First-principles data

- B2 TcTi: r2SCAN V/N 15 Å3/atom [experimental value: volume 15.04 Å³/atom (diffraction)]
- LiNi7Mo8O32 [C2], neutral O vacancy: r2SCAN M_tot(with vacancy) − M_tot(pristine) 1.51 μ_B
- trigonal Bi4Ni4Y5CsTe2 [P3m1]: r2SCAN+rVV10 volumetric mass density 7.50 g/cm³, atomisation energy per atom 4.56 eV/atom
- tetragonal BeGeAs2 [P4_12_12], (100) surface: r2SCAN γ_surf 0.6 J m-2
- orthorhombic HfGe2 [Pmmn]: r2SCAN B0 118 GPa
- orthorhombic Mo2C: r2SCAN V/N 12 Å3/atom
- monoclinic V7Nb5O30 [P2], (001) surface: r2SCAN+rVV10 (remark: a learned potential puts a cut that couldn't be used 0.80 J/m² lower) electron affinity χ from a semilocal functional 6.35 eV, semilocal ionisation potential IP = E_vac − EV 8.37 eV
- Lu8Al4C9 [P2/m]: r2SCAN (remark: the magnetic order is undecided) net magnetization 0.0 μ_B/atom
- trigonal Bi4Sr3Sb2O18 [P321], V_O^{0}, O-rich: r2SCAN+rVV10 ΔEf 2.2 eV
- Rh5Si4 [P21/m], (301) surface: r2SCAN workfunction 4.8 eV
- Gd25Rh53 [R3]: r2SCAN heat of formation -0.7 eV/atom
- orthorhombic HgCuTeBr [Pmma], (011) surface: r2SCAN+rVV10 γ_surf 0.3 J m-2
- tetragonal AuW2Ta [P4/nmm], (001) surface: r2SCAN workfunction 5.0 eV
- GeSi9 [R3m]: the study of doping limits (r2SCAN, against HSE06's band edges) p-type dopability limit above the valence band edge -1.37 eV, n-type Fermi-level limit below EC -1.53 eV
- triclinic BaLa6O20P4 [P-1]: HSE06 (remark: without LO-TO splitting) highest phonon wavenumber at q = 0 (without LO–TO splitting) 1107 1/cm
- monoclinic C16H17O2N [P2_1], (010) surface: r2SCAN+D4 γ_surf 0.1 J m-2
- Rb2CdSnS4 [C2/c], (100) surface: r2SCAN γ_surf 0.3 J m-2
- ZrS [C2/m], (010) surface: r2SCAN γ_surf 0.8 J m-2
- trigonal ordered PdTe1.5S0.5 [P-3m1]: r2SCAN+rVV10 net magnetization 0.0 μ_B/atom
- monoclinic Al11Cu6Ag6TlS24 [C2]: an optimally tuned hybrid with spin-orbit coupling computed band gap 2.2 eV
- orthorhombic Ga8Pd3Tb3 [Imm2], (110) surface: r2SCAN γ_surf 1.2 J m-2
- triclinic In15GdGe8Te48 [P1]: r2SCAN+rVV10 shear modulus G 13 GPa, Young's modulus 32 GPa
- tetragonal Sn2Ti2La2C [I4/mmm]: r2SCAN net magnetization 0.3 μ_B/atom
- tetragonal Pd3La4O8 [I4/mmm]: r2SCAN net magnetization 0.0 μ_B/atom
- Mg2SnGeP4 [Pc], (100) surface: r2SCAN+rVV10 γ_surf 0.8 J m-2
- monoclinic GaMgSiN3 [P2_1]: a calculation of effective masses (r2SCAN on HSE06's structure, without spin-orbit coupling) abs(Ec↑ − Ec↓) 0.00 eV, energy separation to the next conduction band at the CBM 1.46 eV, closest approach in energy of the top valence band to the next lower band around the VBM 0.00 eV, minimum eigenvalue of the hole effective-mass tensor 3.16 m0, mh* along the heaviest direction 5.18 m0, depth of the highest opposite-spin valence state below the valence band maximum 0.00 eV
- tetragonal AuFe2 [I4/mmm]: r2SCAN maximum local moment m_max 2.99 μ_B, magnetisation μ0M 0.00 T, abs(P(EF)) 0.00 %, FM stabilisation energy against the most favourable competing order -10 meV per magnetic atom
- trigonal Ga2O3 [P-3m1], (0001) surface: band alignment in G0W0 (on r2SCAN's bands) ionization energy (G0W0) 9.99 eV, G0W0 electron affinity of the most stable surface 6.88 eV [experimental value: Ga2O3 (C2/m): electron affinity 4 eV (approximate)]
- hexagonal ordered W0.75Mo0.25Se2 [P-6m2]: HSE06+D3 net magnetization 0.0 μ_B/atom
- trigonal SnAl2Si2O8 [P-3]: r2SCAN heat of formation -2.8 eV/atom
- KPb12MoS14 [P1]: r2SCAN+rVV10 volumetric mass density 7.05 g/cm³, energy relative to competing phases 40 meV atom⁻¹, atomisation energy per atom 3.79 eV/atom
- La2AcWO6Cl3 [P21/m], (10-1) surface: r2SCAN+rVV10 IP 6.9 eV